- hexagonal Mg$_2$Li$_3$SbTe$_2$ (space group P6$_3$mc): HSE06 calculated min. direct gap 2.64 eV
- rhombohedral Cs$_2$Ba$_2$Mg$_3$C$_6$O$_{18}$ (space group R$\bar{3}$): HSE06+D3 calculated min. direct gap 5.25 eV, volumetric mass density 3.92 g/cc, ΔE vs. competing phases 23 meV atom⁻¹
- trigonal sodium hexachloroplumbate (space group P$\bar{3}$1m): HSE06 calculated min. direct gap 2.33 eV
- orthorhombic CrBa$_2$O$_4$ (space group Pnma): r2SCAN+U calculated min. direct gap 1.91 eV
- trigonal HfBrCl (space group P$\bar{3}$m1): HSE06+D3 calculated min. direct gap 2.11 eV, volumetric mass density 7.57 g/cc, ΔE vs. competing phases 25 meV atom⁻¹
- cubic LuNaTe$_2$ (space group Fd$\bar{3}$m): HSE06 calculated min. direct gap 1.96 eV
- anatase-type stannic oxide: HSE06 calculated min. direct gap 3.86 eV [lab value: SnO2 (P42/mnm): band gap 3.6 eV (bulk)]
- cubic actinium oxyfluoride (space group F$\bar{4}$3m): HSE06 calculated min. direct gap 6.49 eV
- trigonal scandium oxysulfide (space group P$\bar{3}$m1): HSE06 calculated min. direct gap 3.93 eV
- orthorhombic zirconium nitride bromide (space group Pmmn): rev-vdW-DF2 calculated min. direct gap 1.80 eV
- RbPbF3 (space group Pnma): LDA calculated min. direct gap 3.22 eV
- N-wollastonite (YSiO$_2$N) (space group C2/c): HSE06 calculated min. direct gap 5.71 eV
- LiGaSi2N4 (space group Pm): HSE06 calculated min. direct gap 3.73 eV
- tetragonal CaKP (space group P4/nmm): r2SCAN+rVV10 calculated min. direct gap 2.36 eV
- rhombohedral thallium oxychloride (space group R$\bar{3}$m): HSE06 calculated min. direct gap 2.02 eV
- rock-salt AgCl (space group Fm-3m): r2SCAN+rVV10 calculated min. direct gap 3.60 eV [lab value: smallest direct gap 5.1 eV (roughly, at an unstated temperature, from the absorption edge)]
- PbCl2-type thoria: HSE06 calculated min. direct gap 5.10 eV, volumetric mass density 10.76 g/cc, ΔE vs. competing phases 148 meV atom⁻¹ [lab value: ThO2 (Fm-3m): band gap 5.75 eV; ThO2 (fluorite, Fm-3m): density 10 g/cm³ (theoretical density)]
- monoclinic Ga$_5$Ag$_5$Te$_6$S$_4$ (space group P2): HSE06 calculated min. direct gap 1.40 eV
- CaLu2O4 (space group Pnma): r²SCAN calculated min. direct gap 4.04 eV
- chalcopyrite copper gallium selenide: HSE06+D3 calculated min. direct gap 1.55 eV, volumetric mass density 5.71 g/cc, ΔE vs. competing phases -73 meV atom⁻¹ [lab value: band gap 1.7 eV (chalcopyrite, direct), density 5.56 g/cm³ (chalcopyrite)]
- Ca3CdS4 (space group Pm-3m): r2SCAN+rVV10 calculated min. direct gap 0.99 eV
- hexagonal CuBiTeSe (space group P6$_3$mc): HSE06 calculated min. direct gap 0.64 eV
- orthorhombic CdLi$_2$Cl$_4$ (space group Cmmm): r²SCAN calculated min. direct gap 4.70 eV
- Hg2CdZnS4 (space group P-4m2): HSE06 calculated min. direct gap 1.01 eV
- U2V2O11 (space group C2/m): HSE06 calculated min. direct gap 2.18 eV
- tetragonal Mg$_2$GeSe$_4$ (space group I$\bar{4}$): HSE06 calculated min. direct gap 2.61 eV [lab value: Mg2GeSe4 (orthorhombic, Pnma): band gap 2.02 eV (single crystal)]
- triclinic TiAu$_2$PdO$_6$ (space group P$\bar{1}$): HSE06 calculated min. direct gap 1.58 eV
- orthorhombic InBO$_2$ (space group Cmc2$_1$): HSE06 calculated min. direct gap 2.33 eV
- monoclinic In$_2$K$_4$O$_3$ (space group C2/m): HSE06 calculated min. direct gap 1.19 eV
- orthorhombic lithium aluminum selenide (space group Pna2$_1$): HSE06 calculated min. direct gap 4.17 eV [lab value: band gap 3.6 eV (powder, optical band gap)]
- monoclinic sodium orthotantalate (space group P2/c): HSE06 calculated min. direct gap 6.34 eV
- rhombohedral Rb$_5$TeCl$_3$ (space group R3m): HSE06 calculated min. direct gap 2.59 eV